[RPBE] MnS [R-3m]: maximum local spin moment = 4.107 μ_B [measured: MnS (α, Fm-3m): ordered moment 5 μB (for Mn, low temperature, neutron diffraction)]
[DFT (PBEsol)] ordered ZnS₀.₆Se₀.₄ [I-4m2], Bi incorporated on the Zn sublattice (Bi_Zn) (next to 4 S), on 1 of 25 sublattice sites (remark: doubtful): substitution energy = 3.12 eV
[HSE06@PBE] ordered GeS₀.₅Se₀.₅ [Pmc2₁], freestanding sheet, 3-layer stack: calculated energy band gap = 1.55 eV [measured: bulk GeS0.5Se0.5 (alloy, Pnma): band gap 1.38 eV (polarised absorption and photoreflectance)]
[MACE-MPA-0 (machine-learned potential)] Sr₃MgNb₂O₉ [P-3m1]: heat of formation = -3.02 eV per atom